First-principles data

## KNb3O8 (potassium triniobate) (Cmcm)
HSEsol results
volume: 14.8 Å³/atom
expt.: volume = 14.91 Å³/atom (diffraction)

## 3R-copper(I) chromite
r2SCAN+D4 results
remark: in its own antiferromagnetic order
net moment: 0.00 μB/atom

## Ce3Pd3Bi4 (I-43d)
SCAN results
energy of formation: -0.89 eV/atom

## Al2W3O12 (Pbcn)
DFT-r2SCAN results
lattice constant a: 12.607 Å
lattice constant b: 9.075 Å
lattice constant c: 9.159 Å

## MAX-phase GaTi2N
BEEF-vdW results
lattice constant a: 3.015 Å
lattice constant c: 13.362 Å
expt.: a = 3 Å

## P-phase sodium metaniobate (Pbcm)
HSE06+D3 results
volume: 11.5 Å³/atom
expt.: volume = 11.88 Å³/atom (diffraction)

## orthorhombic osmium diboride (Pmmn)
DFT-r2SCAN results
energy of formation: -0.23 eV/atom

## rock salt germanium(II) telluride
r2SCAN+D3 results
energy of formation: -0.01 eV/atom
expt.: GeTe (R3m): formation enthalpy = -49.6 kJ/mol, or -0.257 eV per atom (at 298 K)

## Cs2AgInCl6 double perovskite (Fm-3m)
optB86b-vdW results
lattice constant a: 10.460 Å
expt.: a = 10.469 Å (213 K, diffraction)

## Cu (Fm-3m)
optB88-vdW results
volume: 11.9 Å³/atom
expt.: volume = 11.50 Å³/atom (diffraction)

## cubic Sc2O3 (Ia-3)
DFT (LDA) results
isotropic shear modulus: 87.6 GPa
isotropic Young's modulus: 228 GPa
isotropic Poisson's ratio: 0.303
elastic constant C11: 298 GPa
elastic constant C12: 141 GPa
elastic constant C13: 141 GPa
expt.: shear modulus = 90.5 GPa (on a polycrystal), Young's modulus = 229 GPa (powder, sonic resonance), Poisson's ratio = 0.288 (polycrystal, 99.8% dense, ultrasonic pulse-echo)

## rock-salt YN (Fm-3m)
DFT (LDA) results
energy of formation: -2.06 eV/atom
expt.: formation enthalpy = -71.5 kcal/mol (fcc, 298 K)

## rock-salt BaO (Fm-3m)
optB88-vdW results
volume: 21.3 Å³/atom

## LiGdF4 (I41/a), on the r2SCAN+rVV10 structure
DFT-HSE06 results
remark: on the structure from r²SCAN+rVV10
electronic permittivity: 2.24

## L12 Pd3La (Pm-3m)
MS2 results
volume: 18.0 Å³/atom
expt.: volume = 18.89 Å³/atom (diffraction)

## BiMnO3 (C2/c)
rev-vdW-DF2 results
remark: without LO-TO splitting
top optical phonon: 520 cm-1
expt.: highest zone-centre phonon = 637 cm⁻¹ (at 300 K, by Raman spectroscopy, on a single crystal)

## L10 FePt (P4/mmm)
RPBE results
volume: 14.4 Å³/atom
expt.: volume = 13.70 Å³/atom (diffraction)

## FePS3 (iron thiophosphate) (C2/m)
PBE+D3 results
remark: D3 may have made this false; the highest polar mode's
TO phonon at Γ: 557 cm⁻¹

## SnGeS3 (P21/c)
DFT-r2SCAN results
volume: 26.7 Å³/atom
expt.: volume = 24.47 Å³/atom (diffraction)

## fcc metallic silver
vdW-DF2 results
elastic constant C33: 73.3 GPa
elastic constant C44: 22.7 GPa
elastic constant C66: 22.7 GPa
expt.: C44 = 46.12 GPa (single crystal, 293 K, adiabatic)

## Ti3SiC2 (titanium carbosilicide) (P63/mmc)
PBE0 results
Debye temperature: 856 K
expt.: Debye temperature = 700 K

## rock-salt PbTe (Fm-3m)
revTPSS results
isotropic shear modulus: 25.0 GPa
isotropic Young's modulus: 62.4 GPa
isotropic Poisson's ratio: 0.248
elastic constant C11: 118 GPa
elastic constant C12: 3.1 GPa
elastic constant C13: 3.1 GPa
expt.: shear modulus = 21.1 GPa (rock salt, ultrasonic sound velocity), Young's modulus = 54.1 GPa (rock salt, ultrasonic sound velocity), Poisson's ratio = 0.26, C11 = 105.3 GPa (altaite, 298 K), C12 = 7.68 GPa (302 K, ultrasonic pulse-echo)

## alpha-Cd3P2 (P42/nmc)
DFT (LDA) results
volume: 22.4 Å³/atom
expt.: Cd3P2 (Pn-3m): volume = 22.25 Å³/atom (diffraction)

## MgO (Fm-3m)
DFT-r2SCAN results
lattice constant a: 4.213 Å
expt.: a = 4.21 Å (face-centered cubic, single crystal)

## delta-dinickel silicide
vdW-DF2 results
remark: it relaxed far from the starting structure
lattice constant a: 5.928 Å
lattice constant b: 3.558 Å
lattice constant c: 6.976 Å
expt.: a = 5.001, b = 3.727, c = 7.054 Å (powder, Guinier X-ray diffraction, on the paper's own axes)

## InBiBa2S5 (Cmc21)
RPBE results
volume: 29.5 Å³/atom
expt.: volume = 27.36 Å³/atom (293 K, diffraction)

## antifluorite dilithium telluride (Fm-3m)
optB86b-vdW results
calculated least direct gap: 3.21 eV

## anglesite (PbSO4) (Pnma)
PBE0 results
volume: 13.8 Å³/atom

## CeB4 (cerium tetraboride) (P4/mbm)
vdW-DF2 results
net moment: 0.09 μB/atom

## LaCsP4O12 (P21), using the r²SCAN-relaxed structure
an optimally tuned hybrid with spin-orbit coupling results
calculated band gap: 9.34 eV

## beta-Ga2O3 (C2/m)
r2SCANh results
lattice constant a: 12.218 Å
lattice constant b: 3.029 Å
lattice constant c: 5.793 Å
cell angle β: 103.82 degrees
expt.: a = 4.982, c = 13.433 Å (298 K, on the paper's own axes)

## body-centered tetragonal indium metal
DFT-r2SCAN results
remark: from a calculation that gave no moduli
elastic constant C11: 50.9 GPa
elastic constant C12: 32.7 GPa
elastic constant C13: 42.8 GPa
elastic constant C33: 41.8 GPa
elastic constant C44: 3.7 GPa
elastic constant C66: 5.9 GPa
expt.: C11 = 44.5 GPa (single crystal, 293 K), C12 = 40.06 GPa (tetragonal, single crystal, 300 K, adiabatic), C13 = 41.1 GPa (bct, single crystal, 300 K), C33 = 44.4 GPa (single crystal, 293 K), C44 = 6.5 GPa (single crystal), C66 = 12.1 GPa (tetragonal, single crystal)